Task: estimate the PBEsol result for CuAu-ordered InGaP2 (space group P-4m2) (-2% biaxial strain in the (001) plane).
Answer: B_0 82 GPa

Q: What does PBEsol give for PdNiSc2Sb2 (space group P-4m2)?
A: The B_0 is 113 GPa.

Task: estimate the PBEsol result for Pb2NH (space group R-3m).
Answer: B_0 58 GPa

Task: estimate the PBEsol result for YSc2AlN4 (space group Cmmm).
Answer: B_0 205 GPa

Task: estimate the PBEsol result for Nb2Si (space group P-3m1).
Answer: B_0 162 GPa

Q: What does PET-OMAD-S (machine-learned potential) give for niobium carbide (space group P63/mmc)?
A: The B_0 is 285 GPa.
When NbC (Fm-3m) is measured, the bulk modulus is 281 GPa (powder, synchrotron X-ray diffraction in a diamond anvil cell to 38 GPa).

Q: What does PBEsol give for CaAl2Si2 (space group P-3m1)?
A: The B_0 is 65 GPa.

Task: estimate the PET-OMAD-S (machine-learned potential) result for ordered Sc0.25Al0.75N (space group Cm).
Answer: B_0 175 GPa

Q: What does PBEsol give for Cu2Sc (space group I4/mmm)?
A: The B_0 is 116 GPa.

Task: estimate the PBEsol result for ordered Rb0.25K0.75I (space group Pm-3m).
Answer: B_0 12 GPa

Q: What does PBEsol give for NbIr3 (space group Pm-3m)?
A: The B_0 is 349 GPa.

Task: estimate the PBEsol result for cubic Laves phase Pt2La.
Answer: B_0 165 GPa

Q: What does PBEsol give for Ga2AsN (space group P-4m2)?
A: The B_0 is 106 GPa.

Task: estimate the PBEsol result for AlIn2N3 (space group P3m1).
Answer: B_0 152 GPa

Task: estimate the PET-OMAD-S (machine-learned potential) result for RuOs3Al8 (space group Immm).
Answer: B_0 181 GPa

Q: What does PBEsol give for LiGa3 (space group Pm-3m)?
A: The B_0 is 55 GPa.

Q: What does PET-OMat-S+D3(BJ) (machine-learned potential) give for Mg3PbSe4 (space group P-43m)?
A: The B_0 is 42 GPa.

Q: What does PET-OMat-S (machine-learned potential) give for ScInN2 (space group P4/nmm) (2 + 2 superlattice)?
A: The B_0 is 177 GPa.

Task: estimate the LDA result for face-centered cubic lithium.
Answer: B_0 15 GPa
Experiment gives Li (Im-3m) a bulk modulus of 11.6 GPa (300 K).

Task: estimate the PET-OMAD-S (machine-learned potential) result for delafossite CuScO2 (space group R-3m).
Answer: B_0 143 GPa

Q: What does PBEsol give for bcc sodium (at p = 2 GPa)?
A: The B_0 is 15 GPa.
In the lab, Na (Im-3m) at ambient pressure shows a bulk modulus of 6.6 GPa (isothermal).

Q: What does PBEsol give for VMoC (space group P3m1)?
A: The B_0 is 261 GPa.

Task: estimate the PET-MAD-S 1.6 (machine-learned potential) result for YAlN2 (space group P3m1).
Answer: B_0 138 GPa

Q: What does Stillinger-Weber (force field) give for Hg3STe2 (space group I-4m2)?
A: The B_0 is 49 GPa.